DFT results

NbTaMo4 [Cmmm] by r2SCAN -> theoretical density 11.14 g/cc, mean NN distance 2.746 Å, lattice parameter a 4.511 Å, lattice constant b 9.634 Å, c lattice constant 4.511 Å, mean Ta-site bond distance (CN = 8) 2.791 Å
BaMn2BiAs [I4mm, No. 107] by PBEsol (remark: not the ground state) -> theoretical density 7.959 g/cc, mean NN distance 2.623 Å, lattice parameter a 3.927 Å, c lattice constant 14.37 Å, mean Bi-site bond distance (CN = 4) 2.667 Å
LiLuSi2O6 [R-3, No. 148] by r2SCAN -> theoretical density 5.375 g/cc, mean NN distance 1.811 Å, lattice parameter a 4.741 Å, c lattice constant 15.91 Å, mean Si–neighbor distance (3 nearest neighbors) 1.733 Å
Mg4LaY [F-43m, No. 216], (110)-plane biaxial strain: -4.5% by r2SCAN -> theoretical density 3.514 g/cc, mean NN distance 3.115 Å, shortest Mg–neighbor distance in the first coordination shell 2.921 Å, largest Mg–ligand distance in the first coordination shell 3.169 Å, out-of-plane strain ε⊥ for the (110) orientation 3.361 %
PrPt5 [P6/mmm] by PBEsol -> theoretical density 17.21 g/cc, mean NN distance 2.738 Å, lattice parameter a 5.333 Å, c lattice constant 4.371 Å, mean Pr-site bond distance (CN = 18) 3.325 Å; vs expt.: a = 5.35, c = 4.39 Å (quoted from Pearson's handbooks)
Rb2InH5 [I4mm, No. 107] by PBEsol -> theoretical density 3.106 g/cc, mean NN distance 2.113 Å, lattice parameter a 6.308 Å, c lattice constant 7.814 Å, mean In-site bond distance (CN = 4) 1.875 Å
Ti6AgAu [Pm-3, No. 200] by r2SCAN -> theoretical density 7.415 g/cc, mean NN distance 2.613 Å, lattice parameter a 5.099 Å, mean Au–neighbor distance (12 nearest neighbors) 2.847 Å, mean Ag–neighbor distance (12 nearest neighbors) 2.854 Å
MnIn4 [Im-3m, No. 229] by r2SCAN -> theoretical density 7.024 g/cc, mean NN distance 2.703 Å, lattice parameter a 6.241 Å, mean In-site bond distance (CN = 2) 2.703 Å
Ti4CSb2P [P-3m1] by r2SCAN -> theoretical density 6.054 g/cc, mean NN distance 2.438 Å, lattice parameter a 3.408 Å, c lattice constant 13.03 Å, mean Ti-site bond distance (CN = 3) 2.314 Å
LuTiNO2 [I2_12_12_1, No. 24] by r2SCAN -> theoretical density 7.944 g/cc, mean NN distance 2.020 Å, lattice parameter a 5.380 Å, lattice constant b 5.464 Å, c lattice constant 7.647 Å, mean Lu–neighbor distance (5 nearest neighbors) 2.268 Å
Nb2Re3 [C2/m, No. 12] by r2SCAN -> theoretical density 15.58 g/cc, mean NN distance 2.709 Å, lattice parameter a 13.06 Å, lattice constant b 4.460 Å, c lattice constant 2.751 Å, β (conventional cell) 97.90 °; vs expt.: Nb0.4Re0.6 (alloy, α-Mn type, I-43m): density = 15.3 g/cm³
ordered Mg2Si0.5Ge0.5O4 [P3m1, No. 156] by r2SCAN -> theoretical density 3.611 g/cc, mean NN distance 1.802 Å, lattice parameter a 5.968 Å, c lattice constant 4.858 Å, mean Si–neighbor distance (4 nearest neighbors) 1.646 Å, mean Ge–neighbor distance (4 nearest neighbors) 1.765 Å